First-principles data

Calculations on tetragonal PbTiO3 (space group P4mm) (-0.8% biaxial strain in the (001) plane) with revTPSS yield an average volume per atom of 12.3 Å3/atom. When unstrained PbTiO3 (P4mm) is measured, the volume is 12.63 Å³/atom (diffraction). With PET-MAD-S 1.6 (machine-learned potential), we obtain for TaWMo4P6 (space group Pmm2) (+0.8% biaxial strain in the (010) plane) an average volume per atom of 14.8 Å3/atom. Calculations on CaF2 (space group Fm-3m) (+2.25% shear strain between [001] and [110]) with revPBE yield a minimum optical phonon frequency ω_min at the Γ point (imaginary modes negative) of 194.2 cm-1, an average high-frequency dielectric constant of 2.221 and a static refractive index n(0) averaged over directions of 1.490. Measurements on unstrained CaF2 (Fm-3m) find an electronic permittivity of 2.05 and a refractive index of 1.4292 (single crystal, at 1000 nm, 295 K, minimum-deviation refractometry). With GGA-PBEsol, we obtain for Al3PSb2 (space group Imm2, no. 44) (cell parameters taken from Ga3PSb2) a mean nearest-neighbour distance of 2.456 angstrom and an average nearest-neighbor distance at the 4-coordinate Al site of 2.552 angstrom. Calculations on NbAs (niobium monoarsenide) (space group I4_1md, no. 109) with PET-OMat-S (machine-learned potential) yield a single-crystal elastic constant C44 of 92.95 GPa, a Poisson's ratio (Voigt–Reuss–Hill average) of 0.272, a polycrystalline longitudinal sound velocity of 5.950 km/s, a vt (polycrystal) of 3.329 km/s and a ΘD (elastic) of 421.9 K. Measurements on it find a Debye temperature of 450 K (Weyl semimetal phase, single crystal, calorimetric, thermal relaxation calorimetry). Calculations on Mo3W2NbS6Se6 (space group P-62m, no. 189) (uniaxial strain ε = -3% along [0001]) with rev-vdW-DF2 yield a cell length a of 5.666 angstrom, a unit-cell parameter c of 12.16 angstrom, a calculated density of 6.950 g/cc, a mean nearest-neighbour distance of 2.478 angstrom, a shortest W–neighbor distance in the first coordination shell of 2.423 angstrom and a d_max from W to its first coordination shell of 2.423 angstrom. With PBE+D3(BJ), we obtain for MoTaAs2I2 (space group Cm, no. 8) (uniaxial strain ε = -1% along [010]) a cell length a of 12.89 angstrom, a lattice parameter b of 3.454 angstrom, a unit-cell parameter c of 6.067 angstrom, a calculated density of 8.475 g/cc, a mean nearest-neighbour distance of 2.623 angstrom and a shortest Mo–neighbor distance in the first coordination shell of 2.547 angstrom. Calculations on hcp rhenium with GGA-PBEsol yield a density of states within about 0.2 eV of the Fermi energy of 0.785 states/eV per atom, an isotropically averaged Drude plasma energy of 7.720 eV, a ħω_p,ab of 7.108 eV, a Drude ħω_p (c-axis component) of 8.818 eV, a direction-averaged ρλ of 5.837 10⁻¹⁶ Ω m² and an in-plane ρλ product of 6.839 10⁻¹⁶ Ω m². Calculations on ZnCd5S5Se (space group P2, no. 3) (uniaxial strain ε = -1.5% along [001]) with r²SCAN yield a calculated Eg of 1.54 eV. Calculations on zinc-blende gallium monophosphide (space group F-43m, no. 216) ((001) biaxial strain, ε = +1.6%) with GW (G0W0 from PBE) yield a calculated direct gap Eg,dir of 2.163 eV. In experiments on unstrained GaP (F-43m), the smallest direct gap is 2.8 eV. Calculations on CuAu-ordered Ga0.5Al0.5N (space group P-4m2, no. 115) with PBE+D3 yield a calculated Eg of 2.65 eV. Calculations on AlIn2Sb3 (space group Imm2, no. 44) (cell parameters taken from Ga2AlSb3) with GGA-PBEsol yield a minimum optical phonon frequency ω_min at the Γ point (imaginary modes negative) of 21.87 cm-1. With PET-OMAD-S (machine-learned potential), we obtain for RhHfSiP (space group P4/nmm, no. 129) a single-crystal elastic constant C11 of 137.4 GPa, a single-crystal elastic constant C12 of 291.2 GPa, a single-crystal elastic constant C13 of 98.77 GPa, a single-crystal elastic constant C33 of 229.6 GPa and a single-crystal elastic constant C44 of 101.6 GPa. Calculations on B32 GaLi with GGA-PBEsol (remark: doubtful) yield a density of states within about 0.2 eV of the Fermi energy of 0.126 states/eV per atom. Calculations on Pd3Ti2 (space group Cmcm, no. 63) with GGA-PBEsol yield a density of states within about 0.2 eV of the Fermi energy of 0.804 states/eV per atom. With HSE06@PBE, we obtain for ordered GaTe0.75Se0.25 (space group P3m1, no. 156) a calculated direct gap Eg,dir of 0.882 eV.